DFT results

Task: estimate the HSE06+D3(BJ) result for a sheet of Li2HOCl (space group P4mm) (1 layer).
Answer: theoretical energy band gap 4.87 eV

Task: estimate the r2SCAN+D3(BJ) result for the (010) face of Zn$_{5}$Au (space group P2$_{1}$/m) (16.0 Å film).
Answer: theoretical energy band gap 0.00 eV

Q: What does DFT (LDA) give for a film with its surfaces parallel to the (010) planes of HgCd$_{2}$Te$_{3}$ (about 14 Å thick ({110} on the underlying cubic axes), with Se for the outermost Te)?
A: The theoretical energy band gap is 0.56 eV.

Task: estimate the DFT (r2SCAN) result for the (101) face of PtTl$_{2}$Cl$_{4}$Br$_{2}$ (space group I4/mmm) (5.7 Å film).
Answer: theoretical energy band gap 1.84 eV

Task: estimate the hybrid DFT (HSE06) result for the (110) face of Zn$_{2}$PtTa (space group P4mm) (8.0 Å film).
Answer: theoretical energy band gap 0.00 eV

Q: What does DFT-PBEsol give for Pt$_{2}$Sr$_{2}$Sb$_{3}$As (space group Amm2)?
A: The theoretical energy band gap is 0.00 eV.

Q: What does vdW-DF-C09 give for the (010) face of eta-Sn$_{4}$Au (space group Ccce) (17.6 Å film)?
A: The theoretical energy band gap is 0.00 eV.

Q: What does r2SCAN+SOC give for AgAu$_{8}$ (space group I4/mmm)?
A: The theoretical energy band gap is 0.00 eV.

Task: estimate the hybrid DFT (HSE06) result for a film with its surfaces parallel to the (110) planes of PbZrF$_{6}$ (lead hexafluorozirconate) (about 9 Å thick, with Br for the outermost F).
Answer: theoretical energy band gap 4.62 eV

Q: What does DFT-PBEsol give for the (010) face of AlIn$_{4}$P$_{2}$As$_{3}$ (space group Cm) (6.3 Å film)?
A: The theoretical energy band gap is 0.48 eV.

Task: estimate the hybrid DFT (HSE06) result for the (100) face of Au$_{2}$Ba$_{8}$P (space group C2/m) (6.6 Å film).
Answer: theoretical energy band gap 0.00 eV

Q: What does hybrid DFT (HSE06) give for NiFe$_{4}$Hf (space group F$\bar{4}$3m)?
A: The theoretical energy band gap is 0.00 eV.

Q: What does DFT-PBEsol give for the (110) face of ZnCuIr$_{2}$ (space group P4mm) (7.7 Å film)?
A: The theoretical energy band gap is 0.00 eV.

Q: What does HSE12s give for the (001) face of IrSiTe (space group P2$_{1}$/c) (11.6 Å film)?
A: The theoretical energy band gap is 0.00 eV.

Task: estimate the AM05 result for RuCr$_{3}$V$_{3}$Mn (space group Pmmm).
Answer: theoretical energy band gap 0.00 eV

Q: What does HISS give for the (11$\bar{2}$0) face of CdBaOS (space group P6$_{3}$mc) (4.2 Å film)?
A: The theoretical energy band gap is 3.86 eV.

Task: estimate the MS0 result for Al$_{2}$Co$_{2}$NbTi (space group Pm).
Answer: theoretical energy band gap 0.00 eV

Q: What does DFT (r2SCAN) give for B$_{4}$As$_{3}$P (space group P$\bar{4}$3m)?
A: The theoretical energy band gap is 1.36 eV.

Task: estimate the hybrid DFT (HSE06) result for In$_{3}$CuAg$_{3}$ (space group P6$_{3}$/mmc).
Answer: theoretical energy band gap 0.00 eV

Q: What does hybrid DFT (HSE06) give for the (010) face of BiInCuCo (space group Pmc2$_{1}$) (5.5 Å film)?
A: The theoretical energy band gap is 0.00 eV.

Task: estimate the DFT (r2SCAN) result for the (110) surface of InGaSb2 (space group I-42d) (6.7 Å film).
Answer: theoretical energy band gap 0.41 eV
Experiment gives bulk Ga0.5In0.5Sb (alloy, F-43m) a band gap of 0.34 eV.

Task: estimate the hybrid DFT (HSE06) result for the (001) surface of Pd4Au5 (space group Immm) (11.9 Å film).
Answer: theoretical energy band gap 0.00 eV

Q: What does hybrid DFT (HSE06) give for the (010) face of MnSc$_{2}$C$_{2}$ (space group C2/m) (9.3 Å film)?
A: The theoretical energy band gap is 0.00 eV.

Task: estimate the rVV10 result for a 2D sheet of SnWS$_{4}$ (space group Cm) (3 layers).
Answer: theoretical energy band gap 0.00 eV

Task: estimate the hybrid DFT (HSE06) result for the (11$\bar{2}$0) face of IrLiCs$_{2}$Br$_{6}$ (space group P$\bar{3}$m1) (14.9 Å film).
Answer: theoretical energy band gap 2.99 eV

Q: What does HISS give for the (010) surface of Ca6SeTe5 (space group C2/m) (13.2 Å film)?
A: The theoretical energy band gap is 2.55 eV.

Task: estimate the v2-sregTM result for the (001) face of LaCaSe$_{2}$ (space group I4$_{1}$/amd) (17.8 Å film).
Answer: theoretical energy band gap 0.00 eV

Task: estimate the hybrid DFT (HSE06) result for AuGaGeSe4 (space group C2).
Answer: theoretical energy band gap 1.65 eV

Task: estimate the HSEsol result for the (110) face of GaAgMgCa (space group F$\bar{4}$3m) (12.2 Å film).
Answer: theoretical energy band gap 0.00 eV

Task: estimate the DFT (r2SCAN) result for the (001) surface of Sc6Rh5Ge (space group Immm) (6.8 Å film).
Answer: theoretical energy band gap 0.00 eV

Task: estimate the hybrid DFT (HSE06) result for a sheet of Ge2SSe (space group P21/c) (1 layer).
Answer: theoretical energy band gap 1.88 eV
When bulk Ge2SSe (alloy, Pnma) is measured, the band gap is 1.28 eV (optical absorption).

Task: estimate the r2SCAN+SOC result for the (100) face of Cu$_{2}$La$_{2}$O$_{5}$ (space group Pbam) (8.1 Å film).
Answer: theoretical energy band gap 0.00 eV